{"compound": "ordered Ge0.5Si0.5O2", "space_group": "P63mc", "method": "GLLB-SC", "computed band gap [eV]": 7.16}
{"compound": "ordered CdSe0.5Te0.5", "space_group": "R3m", "method": "MACE-MPA-0+D3(BJ) (machine-learned potential)", "energy relative to the Cm structure [meV/atom]": 3.54}
{"compound": "Pt2Al3", "space_group": "P-3m1", "system": "-1.6% biaxial strain in the (0001) plane", "method": "DFT-PBEsol", "lowest optical phonon at the zone centre (negative if imaginary) [cm⁻¹]": 115.3}
{"compound": "Li2Ca2SbAs", "space_group": "Pmm2", "system": "-1.2% uniaxial strain along [100]", "method": "DFT-PBE", "longest distance from Ca to its first shell of neighbours [Å]": 3.471, "mean transverse strain [%]": 0.152}
{"compound": "InGaNSb", "space_group": "R3m", "system": "+2.4% biaxial strain in the (10-10) plane", "method": "SevenNet-l3i5 (machine-learned potential)", "volume [Å³/atom]": 22.9}
{"compound": "zinc-blende AlP", "space_group": "F-43m", "system": "+1% biaxial strain in the (111) plane", "method": "vdW-DF2", "energy relative to the unstrained cell [meV/atom]": 2.325, "mean in-plane stress, positive in tension [GPa]": 1.669}
{"compound": "ordered Si0.5Sn0.5", "space_group": "Pmm2", "method": "DFT-PBE", "formation energy [eV/atom]": 0.15}
{"compound": "MgZn2-type YRu2", "method": "DFT-r2SCAN", "density of states within about 0.4 eV of the Fermi level [states/eV per atom]": 1.029}
{"compound": "MnFe7B4", "space_group": "Cmm2", "method": "MACE-MPA-0 (machine-learned potential)", "lowest optical phonon at the zone centre (negative if imaginary) [cm⁻¹]": 58.80}
{"compound": "CsNaGeAs2", "space_group": "Ima2", "method": "DFT (LDA)", "formation energy [eV/atom]": -0.37}
{"compound": "LiAsF6", "space_group": "R-3", "system": "-3% uniaxial strain along [11-20], other dimensions held", "method": "DFT-PBEsol", "energy relative to the unstrained cell [meV/atom]": 1.441, "uniaxial stress, positive in tension [GPa]": -1.081}
{"compound": "PbGe", "space_group": "P63mc", "system": "+0.75% biaxial strain in the (11-20) plane", "method": "DFT-r2SCAN", "lattice constant a [Å]": 4.488, "lattice constant c [Å]": 7.410, "density [g/cm³]": 7.234, "mean distance to the nearest neighbour [Å]": 2.745, "shortest distance from Pb to its first shell of neighbours [Å]": 2.745, "longest distance from Pb to its first shell of neighbours [Å]": 2.770}
{"compound": "mackinawite (iron monosulfide)", "system": "on the lattice of FeSe", "method": "rVV10", "remark": "doubtful", "density of states within about 0.2 eV of the Fermi level [states/eV per atom]": 0.532, "mean Fermi velocity [10⁵ m/s]": 2.937, "shear modulus (Hill average) [GPa]": 18.09, "Young's modulus (Hill average) [GPa]": 42.76, "elastic constant C11 [GPa]": 122.0, "elastic constant C12 [GPa]": 61.27}
{"compound": "Al4PAs3", "space_group": "Pmm2", "method": "GFN1-xTB (tight binding)", "elastic Debye temperature [K]": 352.7}
{"compound": "CsSr2AsI2", "space_group": "P-6m2", "method": "PET-OMAD-S (machine-learned potential)", "remark": "without LO-TO splitting", "highest zone-center phonon [cm-1]": 176}
{"compound": "CdZnGa4O8", "space_group": "C2/m", "system": "-1% biaxial strain in the (001) plane", "method": "PBE+D3(BJ)", "computed smallest direct gap [eV]": 0.759}
{"compound": "ordered Mg0.25Zn0.75O", "space_group": "Cm", "system": "+4.5% biaxial strain in the (001) plane, other dimensions held", "method": "DFT-PBE", "electron effective mass [m_e]": 0.18}
{"compound": "KLaAu4O8", "space_group": "I-4", "system": "+1% biaxial strain in the (001) plane", "method": "DFT-PBEsol", "volume [Å³/atom]": 14.2}
{"compound": "CdHgSSe", "space_group": "R3m", "system": "+2.4% uniaxial strain along [0001], other dimensions held", "method": "DFT (LDA)", "lowest optical phonon at the zone centre (negative if imaginary) [cm⁻¹]": 30.84}
{"compound": "CoNi2Sn6", "space_group": "I4/mmm", "system": "-2.4% biaxial strain in the (001) plane", "method": "CHGNet 0.3.0 (machine-learned potential)", "energy relative to the unstrained cell [meV/atom]": 4.921, "mean in-plane stress, positive in tension [GPa]": -1.774}
{"compound": "Sr3HfTi2O9", "space_group": "P4/mmm", "system": "+1% biaxial strain in the (001) plane", "method": "SevenNet-l3i5 (machine-learned potential)", "energy relative to the unstrained cell [meV/atom]": 2.842, "mean in-plane stress, positive in tension [GPa]": 3.448}
{"compound": "matlockite-type BaFBr", "space_group": "P4/nmm", "method": "GLLB-SC", "computed band gap [eV]": 8.46, "experiment": "band gap 8.3 eV (excitation spectrum threshold)"}
{"compound": "TiSi", "space_group": "Cmmm", "method": "MACE-MPA-0 (machine-learned potential)", "volume [Å³/atom]": 14.4}
{"compound": "Zn3Ga", "space_group": "Immm", "system": "-1% biaxial strain in the (001) plane", "method": "MACE-MPA-0 (machine-learned potential)", "volume [Å³/atom]": 16.2}